Calculated properties

Within r²SCAN, Cd2 Mn1 S3 (P6<sub>3</sub>mc, no. 186) (at the lattice parameters of Cd<sub>2</sub>ZnS<sub>3</sub>) is found to have a lowest zone-center optical phonon frequency (negative if imaginary) of 24.14 cm⁻¹. Within HSE, alpha-stannous sulfide (-1% uniaxial deformation along [001]) is found to have a computed min. direct gap of 1.715 eV. Experimentally, unstrained SnS (orthorhombic, Pnma) has a smallest direct gap of 1.3 eV (bulk). Within r²SCAN, La1 O1 P1 Zn1 (P4/nmm, no. 129) is found to have a volume of 18.1 Å³ per atom. Br2 Nb1 Se2 (C2/m, no. 12) was studied in HSE06+D3, where its computed band gap equals 1.88 eV. Within WC, Pt1 Si1 Ti1 (P-62m, no. 189) (remark: doubtful: it includes the strain energy of another functional's geometry) is found to have a relative total energy (F-43m phase taken as zero) of -32.93 meV per atom. Within TASK, Al1 Ga1 N2 (R-3m, no. 166) (under +1.5% shear between [0001] and [1-100]) is found to have a computed band gap of 3.78 eV. Within HSE, MgZrN2 (R-3m) is found to have a volume of 11.4 Å³ per atom. chalcopyrite BeSiAs<sub>2</sub> was studied in r²SCAN, where its volume equals 19.0 Å³ per atom. C1 Ge2 Pb3 (I-4m2, no. 119) was studied in LDA, where its formation energy from the elements equals 0.81 eV per atom. Within HSE, Cs<sub>2</sub>ZrCl<sub>6</sub> (caesium zirconium chloride) (P-3m1, no. 164) (uniaxial [1-100] strain of +1.5%, laterally clamped) is found to have a computed band gap of 5.04 eV. As measured, Cs2ZrCl6 (Fm-3m) has an optical gap of 4.77 eV (nanostructure, UV-visible absorption onset). chalcopyrite copper aluminium ditelluride (-1.6% equibiaxial strain in (001)) was studied in HSE, where its cell parameter a equals 5.973 Å, its c lattice constant equals 12.22 Å, its ρ<sub>calc</sub> equals 5.267 g/cm³, its avg. NN distance r<sub>NN</sub> equals 2.598 Å, its distance from aluminum to the closest atom in its first coordination shell equals 2.624 Å and its distance from aluminum to the furthest atom in its first coordination sphere equals 2.624 Å. In the lab, unstrained CuAlTe2 (chalcopyrite, I-42d) shows a = 5.96, c = 11.77 Å (298 K) and a density of 5.5 g/cm³. AlSb2O4Br (P4/mmm) was studied in M11, where its strong-absorption onset (α = 10 μm⁻¹) equals 8.212 eV, its reflectivity at 589 nm equals 10.42 %, its 589 nm refractive index equals 1.953, its optical constant k at λ = 589 nm equals 0.000, its 193 nm refractive index equals 2.231 and its optical constant k at λ = 193 nm equals 0.000.